DFT results

γ-GaSe (R3m)
functional: HSE06
calculated band gap: 1.8 eV
experimental value: band gap = 2.1 eV (Photoluminescence)

intermetallic Tc3Pt (P63/mmc)
functional: r²SCAN
magnetic moment: 0.0 μB/atom